At the PET-OMat-S+D3(BJ) (machine-learned potential) level, YScN2 (Pmmn) (+0.75% biaxial strain parallel to (001)) shows a min. optical phonon freq. at Γ (imag. as negative) of 102.1 cm-1.

According to HSE06, SrMg2AsSb (P3m1) (keeping the CaMg2AsSb lattice) has a theoretical smallest direct gap of 1.845 eV.

According to MGGAC, B2Se2ClF (Amm2) (remark: doubtful) has a m_e* of 0.72 m0.

According to SevenNet-l3i5 (machine-learned potential), YFe2SiP (I4mm) has a C44 of 74.56 GPa, a Hill-averaged Poisson ratio of 0.283, an aggregate compressional wave velocity V_P of 6.358 km/s, a transverse sound velocity v_t of the polycrystalline aggregate of 3.496 km/s and a Debye temperature from elastic constants of 476.6 K.

At the PBEsol level, KNa2Sc3Se6 (Cm) shows a min. optical phonon freq. at Γ (imag. as negative) of 97.03 cm-1, a mean electronic dielectric constant ε_∞ of 7.150 and an orientationally averaged refractive index in the long-wavelength limit of 2.674.

According to r²SCAN, PtCoO2 (R-3m) (15 GPa) has a DOS within ~0.2 eV of E_F of 0.123 states/eV per atom.

At the SCAN level, Mn2PtGe (P4/mmm) shows a DOS within ~0.2 eV of E_F of 0.540 states/eV per atom, an average electron speed at the Fermi level of 4.796 10⁵ m/s, a spin polarisation near the Fermi level of 4.93 % and a maximum atom-resolved spin moment of 3.902 μB.

At the r²SCAN level, Cs2Sb2STe2Se (P1) (keeping the Rb2Sb2STe2Se lattice) shows an average nearest-neighbour interatomic distance of 2.827 angstrom and a mean distance d_avg of the 5 nearest atoms from the Cs site of 3.609 angstrom.

At the r²SCAN level, rutile tin dioxide (P4_2/mnm) (-1.5% [110] uniaxial strain) shows a total energy per atom referenced to zero strain of 3.440 meV/atom and a σ (uniaxial, tension positive) of -5.687 GPa.

At the PBEsol level, A15 Ti3Pt (-1% biaxial strain parallel to (111)) shows a min. optical phonon freq. at Γ (imag. as negative) of 117.1 cm-1.

According to HSE06, wolframite-type magnesium molybdate (-1.2% biaxial strain parallel to (001)) has a theoretical band gap of 3.95 eV. Measurements on MgMoO4 (C2/m) find an optical gap of 4.97 eV (the energy at which the edge's Urbach tails converge, from 100 to 500 K, by optical absorption, on a single crystal).

At the r²SCAN level, Ti4Zn (I4/mmm) shows a DOS within ~0.2 eV of E_F of 1.203 states/eV per atom, a Drude plasma energy ħω_p averaged over directions of 3.604 eV, a bare in-plane plasma frequency ω_p,ab of 3.926 eV, an intraband plasma energy for polarisation parallel to the c axis of 2.851 eV, a ρ × λ (directional average) of 11.40 10⁻¹⁶ Ω m² and an ab-plane ρ × λ of 9.179 10⁻¹⁶ Ω m².

At the LDA level, AgPbTeF (P4/nmm) (1.5 GPa) shows a mean electronic dielectric constant ε_∞ of 13.12 and an orientationally averaged refractive index in the long-wavelength limit of 3.622.

According to HSE06, wakefieldite (yttrium orthovanadate) has a theoretical band gap of 4.45 eV. As measured, YVO4 (I41/amd) has a band gap of 3.8 eV.

According to v2-sregTM, BaNi (P6_3/mmc) (remark: doubtful) has an average electron speed at the Fermi level of 2.354 10⁵ m/s.

At the HSE06 level, NbGe2 (I4/mmm) shows a C13 of 84.17 GPa, a C33 of 334.4 GPa, a C44 of 160.8 GPa, a Hill-averaged Poisson ratio of 0.198, an aggregate compressional wave velocity V_P of 6.246 km/s and a transverse sound velocity v_t of the polycrystalline aggregate of 3.834 km/s.